DFT results

We ran SCAN on TaPt2Cu (Pmmm) and found that its density of states N(E) averaged over approximately EF ± 0.2 eV is 0.419 states/eV per atom and its ⟨vF⟩ is 6.532 10⁵ m/s.

When orthorhombic Fe6Mo2CrSi3 (Immm) is calculated with DFT (PBEsol) (remark: doubtful: the cell and its end members may not have kept one structure), the ΔH_mix relative to CrFe2Si (Fm-3m) and MoFe2Si (Fm-3m) is 2.270 meV per atom.

We ran hybrid DFT (HSE06) on orthorhombic Rb3KCl4F4 (Amm2) and found that its lattice parameter along the a axis is 5.620 Å, its length of lattice vector b is 5.619 Å, its c lattice constant is 19.06 Å, its density ρ is 2.832 g/cm3, its ⟨dNN⟩ is 2.421 Å and its minimum distance from Cl to its nearest neighbors is 2.037 Å.

We ran vdW-DF-C09 on rhombohedral SnSi3 (R-3m) (on the lattice of GeSi3) and found that its density of states N(E) averaged over approximately EF ± 0.2 eV is 0.082 states/eV per atom.

When trigonal Cu2MgBaSi2 (P-3m1) is calculated with DFT (PBEsol), the bulk resistivity at room temperature is 23.9 uOhm cm.

We ran DFT (PBEsol) on monoclinic Ga2Cd3ZnSr2Si2 (C2) (remark: without LO-TO splitting) and found that its highest optical phonon frequency at Γ is 327 cm^-1.

When tetragonal Zr2HfSc (P4/mmm) is calculated with mBEEF, the E_f is 0.06 eV per atom.

When rhombohedral Cd5SSe3Te (R3m) is calculated with DFT (PBEsol), the lowest ω_opt(Γ) (< 0 if imaginary) is 21.66 cm^-1.

We ran DFT (PBEsol) on rhombohedral CsSbS2 (R3m) and found that its E_f is -0.70 eV per atom.

When cubic SrF2 (Fm-3m) (started as fluorite) is calculated with PET-OMat-S (machine-learned potential), the cell volume per atom is 16.8 Å^3/atom. Measurements on it find a volume of 16.26 Å³/atom (diffraction).

We ran PET-MAD-S 1.6 (machine-learned potential) on tetragonal Pd2GeSi (P4mm) (remark: without LO-TO splitting) and found that its highest optical phonon frequency at Γ is 315 cm^-1.

We ran DFT (r2SCAN) on trigonal Al5ScN6 (P31m) (on the lattice of GaAl5N6) and found that its ⟨dNN⟩ is 1.877 Å and its mean distance between the scandium site and the 4 closest atoms is 2.066 Å.

When hexagonal NaClF2 (P63/mmc) is calculated with DFT-LDA, the E_f is -1.81 eV per atom.

When Ca4BiTe2Br (I4/mmm) (at 2 GPa) is calculated with DFT (PBEsol), the theoretical electronic band gap is 0.77 eV.

We ran DFT (r2SCAN) on orthorhombic Sc3Sb2S (Immm) (on the lattice of Sc3As2S) and found that its density of states N(E) averaged over approximately EF ± 0.2 eV is 0.313 states/eV per atom.

We ran DFT (r2SCAN) on trigonal Ti2YN3 (P-3m1) (on the lattice of YHf2N3) and found that its density of states N(E) averaged over approximately EF ± 0.2 eV is 0.399 states/eV per atom.

We ran rVV10 on β-TiBr3 (at 1 GPa) (remark: doubtful: the k-mesh, or the interpolation on it, may be too coarse) and found that its magnetic moment is 0.04 Bohr magnetons per atom.

We ran DFT (r2SCAN) on triclinic ZnK3F6 (P-1) and found that its cell volume per atom is 16.3 Å^3/atom.

When PbCdSn2Se4 (P2/m) is calculated with hybrid DFT (HSE06), the E_f is -0.48 eV per atom.

We ran HSE06+D3(BJ) on rhombohedral AlInZn3S6 (R3m) and found that its E_f is -0.95 eV per atom.

When monoclinic MgCu2SiO4 (C2/m) is calculated with DFT (r2SCAN), the theoretical electronic band gap is 1.72 eV.

We ran DFT (r2SCAN) on L12 Pt3Ni (Pm-3m) (+6.75% shear strain between [110] and [001]) (remark: without LO-TO splitting) and found that its highest optical phonon frequency at Γ is 223 cm^-1.

We ran TM on tetragonal CuO (P42/mmc) (-0.8% uniaxial strain along [100]) and found that its density of states N(E) averaged over approximately EF ± 0.2 eV is 0.565 states/eV per atom, its ⟨vF⟩ is 2.941 10⁵ m/s, its total energy per atom referenced to zero strain is 0.572 meV per atom and its uniaxial stress (tension positive) is -1.231 GPa.

We ran r²SCAN+D3(BJ) on CdI2-type HfS2 (-0.75% uniaxial strain along [11-20]) and found that its lattice parameter along the a axis is 3.617 Å, its c lattice constant is 5.872 Å, its density ρ is 6.083 g/cm3, its ⟨dNN⟩ is 2.530 Å, its minimum distance from S to its nearest neighbors is 2.530 Å and its largest S–ligand distance in the first coordination shell is 2.536 Å. When unstrained HfS2 (1T layered, P-3m1) is measured, a = 3.63, c = 5.86 Å. When unstrained HfS2 (hexagonal, P-3m1) is measured, the density is 6.03 g/cm³ (theoretical density).